{"formula": "lanthanum yttrium oxide", "sg": "P3m1", "case": "ε_biax = +2.4% in the (0001) plane, all other strains zero", "xc": "HSE06@PBE", "calculated band gap E_g [eV]": 5.69}
{"formula": "HfO6Sr2Ti", "sg": "Amm2", "xc": "MACE-MPA-0 (machine-learned potential)", "atomic volume [Å^3/atom]": 13.4}
{"formula": "NbO5V", "sg": "Cm", "case": "(001) biaxial strain, ε = +3%", "xc": "PBEsol", "atomic volume [Å^3/atom]": 13.3}
{"formula": "In2Sb2S3Se3", "sg": "R3m", "case": "at 1 GPa", "xc": "optB88-vdW", "effective mass of electrons [m₀]": 0.27}
{"formula": "Hf3O8Zr", "sg": "P-4m2", "case": "(001) biaxial strain, ε = -3%", "xc": "PET-OMat-S (machine-learned potential)", "strain energy per atom [meV/atom]": 37.25, "mean in-plane normal stress in the tension-positive convention [GPa]": -18.26}
{"formula": "C4Si3Sn", "sg": "P3m1", "xc": "GFN1-xTB (tight binding)", "lowest optical phonon frequency at Γ (imaginary shown as negative) [cm-1]": 97.67}
{"formula": "Sr2TiTaO6", "sg": "P4/mmm", "xc": "PET-MAD-S 1.6 (machine-learned potential)", "atomic volume [Å^3/atom]": 12.6}
{"formula": "GaHO2", "sg": "Pnnm", "xc": "r2SCAN", "energy difference ΔE with respect to the Pmn21 phase [meV/atom]": 13.26}
{"formula": "MgPbSeTe", "sg": "P3m1", "case": "at a pressure of 4.5 GPa", "xc": "PBEsol", "calculated smallest valence-to-conduction band gap at the same k-point [eV]": 0.883}
{"formula": "yttrium orthoaluminate", "sg": "R-3c", "xc": "PBE", "lowest optical phonon frequency at Γ (imaginary shown as negative) [cm-1]": 25.33, "average high-frequency dielectric constant": 4.238, "n_avg (long-wavelength limit, mean over directions)": 2.059, "linear birefringence (e-ray index minus o-ray index)": -0.047, "measured": "YAlO3 (Pnma): refractive index = 1.95, size of the birefringence = 0.017 (single crystal, at 589 nm); YAlO3 (orthorhombic distorted perovskite (Pbnm), Pnma): electronic permittivity = 3.7 (single crystal, along c, 300 K, spectroscopic ellipsometry)"}
{"formula": "zinc-blende GeSi", "xc": "r2SCAN", "remark": "doubtful: it includes the strain energy of another functional's geometry", "energy difference ΔE with respect to the R3 phase [meV/atom]": -8.63}
{"formula": "GeHfN4Sn2", "sg": "Cm", "xc": "PET-OMat-S (machine-learned potential)", "remark": "without LO-TO splitting", "highest Γ-point phonon frequency [cm-1]": 751}
{"formula": "HgPbSSe", "sg": "R3m", "xc": "MACE-MPA-0 (machine-learned potential)", "remark": "without LO-TO splitting", "highest Γ-point phonon frequency [cm-1]": 165}
{"formula": "Ga3N5Y2", "sg": "I4/mmm", "case": "fixed Y2Sc3N5 cell", "xc": "PBEsol", "remark": "without LO-TO splitting", "highest Γ-point phonon frequency [cm-1]": 670}
{"formula": "Cd2SeTe", "sg": "P-6m2", "xc": "PBE", "atomic volume [Å^3/atom]": 26.6}
{"formula": "Ba3Nb2O9Sr", "sg": "P-3m1", "xc": "HSE06@PBE", "calculated smallest valence-to-conduction band gap at the same k-point [eV]": 4.973}
{"formula": "Sn4S5Se3", "sg": "R3m", "xc": "r2SCAN", "lattice parameter a [Å]": 7.493, "c [Å]": 18.53, "density [g/cc]": 4.823, "mean NN distance [Å]": 2.614, "distance from tin to the closest atom in its first coordination shell [Å]": 2.581, "largest Sn–ligand distance in the first coordination shell [Å]": 2.710}
{"formula": "CIn2Te", "sg": "R3m", "case": "(0001) biaxial strain, ε = -2%", "xc": "MACE-MPA-0 (machine-learned potential)", "remark": "without LO-TO splitting", "highest Γ-point phonon frequency [cm-1]": 454}
{"formula": "TiMoAl6", "sg": "P4/mmm", "case": "-3.6% biaxial strain in the (001) plane", "xc": "PBEsol", "density of electronic states g(E) within roughly 0.2 eV on either side of the Fermi level [states/eV per atom]": 0.292, "strain energy per atom [meV/atom]": 42.70, "mean in-plane normal stress in the tension-positive convention [GPa]": -13.46}
{"formula": "Ga3AlN3P", "sg": "P3m1", "xc": "PET-MAD-S 1.6 (machine-learned potential)", "modulus of rigidity (Hill average) [GPa]": 73.27, "Hill-averaged Young's modulus [GPa]": 187.9, "stiffness matrix element C11 [GPa]": 228.6, "stiffness matrix element C12 [GPa]": 93.06, "stiffness matrix element C13 [GPa]": 86.21, "stiffness matrix element C33 [GPa]": 316.2}
{"formula": "O4SiSn", "sg": "P2_1", "case": "(010) biaxial strain, ε = +1%", "xc": "PBEsol", "strain energy per atom [meV/atom]": 0.135, "mean in-plane normal stress in the tension-positive convention [GPa]": 0.494}
{"formula": "PbBi", "sg": "C2/m", "case": "-1.6% biaxial strain in the (001) plane", "xc": "PBE", "density of electronic states g(E) within roughly 0.2 eV on either side of the Fermi level [states/eV per atom]": 0.578, "mean in-plane normal stress in the tension-positive convention [GPa]": -0.004}
{"formula": "AgCuO", "sg": "Cmcm", "case": "(100) biaxial strain, ε = +3%", "xc": "PET-OMat-S (machine-learned potential)", "atomic volume [Å^3/atom]": 14.6}
{"formula": "GePd2Pt2Si3", "sg": "Pm", "case": "fixed Pt2Ni2GeSi3 cell", "xc": "PBE", "mean NN distance [Å]": 2.408, "average nearest-neighbor distance at the 10-coordinate Pd site [Å]": 2.614}